Measurements on TaN (phase not stated) find a work function of 4.3 eV (film, approximate, gate metal). When the (11-20) θ-tantalum nitride surface (P-6m2, No. 187) (t_film = 5.9 Å) is calculated with PW91, the work function is 3.98 eV.
When a neutral N vacancy (V_N) in B2NP (R3m, No. 160) (supercell size: 28 atoms, reference: pure elements) is calculated with GGA-PBEsol (remark: doubtful: it includes the strain energy of another functional's geometry), the formation energy is 1.90 eV.
When GaAlO3 (alloy, R-3c) is measured, the band gap is 6.45 eV (film, XPS energy-loss onset). When GaAlO3 (Cm) is calculated with HSE06@PBE, the calculated band gap is 4.67 eV.
When Sn3SSe5 (R3, No. 146) is calculated with DFT-LDA, the hole mass (harmonic mean over directions) is 0.511 m_e.